With LDA, we obtain for fluorite-type CoSi2 [Fm-3m] a cell length a of 5.286 angstrom, a volumetric mass density of 5.176 g/cm³, a ⟨d_NN⟩ of 2.289 angstrom, a shortest Co nearest-neighbour distance of 2.289 angstrom and a longest Co bond length in the first coordination shell of 2.289 angstrom. When it is measured, a = 5.356 Å (CaF2 structure, 298 K) and the density is 4.9 g/cm³ (cubic, 298 K).

With PBEsol, we obtain for Ti4Ir7Co [C2/m] (at 5 GPa) a cell length a of 8.530 angstrom, a lattice parameter b of 5.069 angstrom, a c of 8.765 angstrom, a volumetric mass density of 14.92 g/cm³, a ⟨d_NN⟩ of 2.575 angstrom and a shortest Ir nearest-neighbour distance of 2.382 angstrom.

Calculations on TiSn₂S₃Se₃ [P3m1, trigonal] (biaxially strained by -2.4% in the (0001) plane) with r²SCAN+D3(BJ) yield a cell length a of 3.568 angstrom, a c of 18.35 angstrom, a volumetric mass density of 5.075 g/cm³, a ⟨d_NN⟩ of 2.559 angstrom, a shortest Ti nearest-neighbour distance of 2.554 angstrom and a longest Ti bond length in the first coordination shell of 2.555 angstrom.

Calculations on ordered HfRuAs₀.₅P₀.₅ [P6̄, hexagonal] (biaxially strained by +1% in the (0001) plane) with LDA yield a cell length a of 6.438 angstrom, a c of 7.590 angstrom, a volumetric mass density of 12.16 g/cm³, a ⟨d_NN⟩ of 2.520 angstrom, a shortest P nearest-neighbour distance of 2.415 angstrom and a longest P bond length in the first coordination shell of 2.708 angstrom.

With PBEsol, we obtain for VFe₃N [P4/mmm, tetragonal] (biaxially strained by -1% in the (110) plane) (remark: doubtful) a cell length a of 3.657 angstrom, a c of 3.794 angstrom, a volumetric mass density of 7.610 g/cm³, a ⟨d_NN⟩ of 1.989 angstrom, a shortest V nearest-neighbour distance of 1.897 angstrom and a longest V bond length in the first coordination shell of 1.897 angstrom.

With PBEsol, we obtain for Pb₂TiNbO₆ [P4/mmm, tetragonal] a cell length a of 3.984 angstrom, a c of 7.962 angstrom, a volumetric mass density of 8.555 g/cm³, a ⟨d_NN⟩ of 2.131 angstrom, a shortest O nearest-neighbour distance of 1.973 angstrom and a longest O bond length in the first coordination shell of 2.008 angstrom.

Calculations on ordered In₀.₇₅Ga₀.₂₅Te₀.₈₇₅S₀.₁₂₅ [Amm2, orthorhombic] ([100] axis strained uniaxially by +2%) with r2SCAN yield a cell length a of 7.059 angstrom, a lattice parameter b of 11.96 angstrom, a c of 11.98 angstrom, a volumetric mass density of 5.760 g/cm³, a ⟨d_NN⟩ of 2.857 angstrom and a shortest S nearest-neighbour distance of 2.503 angstrom.

With PBEsol, we obtain for LaYAl₂O₆ [R32, rhombohedral] (biaxially strained by -2.4% in the (0001) plane) a cell length a of 5.182 angstrom, a c of 13.02 angstrom, a volumetric mass density of 6.217 g/cm³, a ⟨d_NN⟩ of 1.956 angstrom, a shortest Al nearest-neighbour distance of 1.861 angstrom and a longest Al bond length in the first coordination shell of 1.879 angstrom.

Calculations on Ga₂Al₄As₃Sb₃ [Cm, monoclinic] (biaxially strained by +1.5% in the (100) plane) with PBEsol yield a cell length a of 17.89 angstrom, a lattice parameter b of 4.249 angstrom, a c of 8.511 angstrom, a volumetric mass density of 4.425 g/cm³, a ⟨d_NN⟩ of 2.518 angstrom and a shortest Sb nearest-neighbour distance of 2.617 angstrom.

Calculations on MgZnIn4O8 [F-43m] with r2SCAN yield a cell length a of 8.948 angstrom, a volumetric mass density of 6.277 g/cm³ and a ⟨d_NN⟩ of 2.072 angstrom.

Calculations on Ta2SSe3 [R3m] (+1.5% biaxial strain in the (0001) plane) with PBE+D3(BJ) yield a cell length a of 6.894 angstrom, a c of 18.49 angstrom, a volumetric mass density of 8.260 g/cm³, a ⟨d_NN⟩ of 2.540 angstrom, a shortest S nearest-neighbour distance of 2.463 angstrom and a longest S bond length in the first coordination shell of 2.467 angstrom.

With r2SCAN, we obtain for tetragonal WO3 [P4/ncc] a cell length a of 5.244 angstrom, a c of 7.909 angstrom, a volumetric mass density of 7.082 g/cm³ and a ⟨d_NN⟩ of 1.830 angstrom. Measurements on it find a = 5.288, c = 7.863 Å (diffraction). Measurements on WO3 (P21/c) find a density of 7.16 g/cm³ (specific gravity).